First-principles data

Ge3SiO8 (R-3), +1.2% isotropic strain within the (0001) plane
functional: SevenNet-l3i5 (machine-learned potential)
average volume per atom: 9 Å^3/atom

PbBi2Te4 (I-4m2), under 1.5 GPa pressure
functional: PBEsol
average volume per atom: 34 Å^3/atom

yttrium trialuminide (Fm-3m)
functional: SevenNet-0 (machine-learned potential)
average volume per atom: 19 Å^3/atom

Nb2W2Se5Te3 (P3m1)
functional: rev-vdW-DF2
average volume per atom: 23 Å^3/atom

CoNiGeSi (P21), -1% isotropic strain within the (001) plane
functional: PET-MAD-S 1.6 (machine-learned potential)
average volume per atom: 11 Å^3/atom

tetragonal PbTiO3 (P4mm), +0.8% biaxial strain in the (110) plane
functional: LDA
average volume per atom: 12 Å^3/atom
lab value: unstrained PbTiO3 (P4mm): volume 12.62 Å³/atom (298 K, diffraction)

In3NPAs (P3m1), +1.5% biaxial strain in the (0001) plane
functional: PET-OMAD-S (machine-learned potential)
average volume per atom: 23 Å^3/atom

SiSn (R3m), -3% isotropic strain within the (0001) plane
functional: GFN1-xTB (tight binding)
average volume per atom: 26 Å^3/atom

WSiC2 (R3m)
functional: PET-OMAD-S (machine-learned potential)
average volume per atom: 11 Å^3/atom

TiNbCu4 (Amm2), +1% isotropic strain within the (001) plane
functional: PBEsol
average volume per atom: 13 Å^3/atom

Ta3NbN4 (P3m1)
functional: MACE-MPA-0 (machine-learned potential)
average volume per atom: 13 Å^3/atom

MnVO4 (Cmmm)
functional: PBEsol
remark: doubtful
average volume per atom: 9 Å^3/atom

Ti2CN (R-3m), +1% biaxial strain in the (0001) plane
functional: PBEsol
average volume per atom: 10 Å^3/atom

NaAgTe (Pnma), at 8 GPa
functional: PBE
average volume per atom: 22 Å^3/atom

BiAlO3 (R3m)
functional: PBEsol
average volume per atom: 11 Å^3/atom

zinc-blende InAs (F-43m), +2% uniaxial strain along [111]
functional: LDA
average volume per atom: 28 Å^3/atom
lab value: unstrained InAs (F-43m): volume 27.79 Å³/atom (diffraction)

WMoO6 (P4/nmm), under 2.5 GPa pressure
functional: r²SCAN
average volume per atom: 14 Å^3/atom

Na2TiMoO6 (R3)
functional: PBEsol
average volume per atom: 11 Å^3/atom

SrCuSnO4 (I4mm)
functional: MACE-MPA-0 (machine-learned potential)
average volume per atom: 13 Å^3/atom

YSc3AlN5 (Imm2), -1.2% isotropic strain within the (010) plane
functional: r²SCAN
average volume per atom: 11 Å^3/atom

W2S3Te (Pmc21)
functional: PBE+D3(BJ)
average volume per atom: 19 Å^3/atom

chalcopyrite magnesium silicon nitride
functional: revPBE
average volume per atom: 11 Å^3/atom

Al2AsP (R3m)
functional: GFN1-xTB (tight binding)
average volume per atom: 22 Å^3/atom

monoclinic ZrO2 (P21/c)
functional: PBEsol
average volume per atom: 12 Å^3/atom
lab value: volume 11.72 Å³/atom (diffraction)